Simulation summary

At the DFT (PBE) level, the Eu-Ir-Ga compound EuIrGa$_2$ (Cmcm) shows a volume of 20.2 Å³/atom.
According to r2SCAN+rVV10, CaPd$_3$Cu$_2$As$_3$ (calcium palladium copper arsenide) (Cmcm) has a volume of 17.1 Å³/atom.
At the r2SCAN+rVV10 level, Rb2NaTmCl6 (Fm-3m) shows a volume of 28.6 Å³/atom. Experiment gives Rb2NaTmCl6 (P4/nbm) a volume of 29.38 Å³/atom (diffraction).
According to DFT (PBE), the Ru-Al compound RuAl$_6$ (Cmcm) has a volume of 15.9 Å³/atom.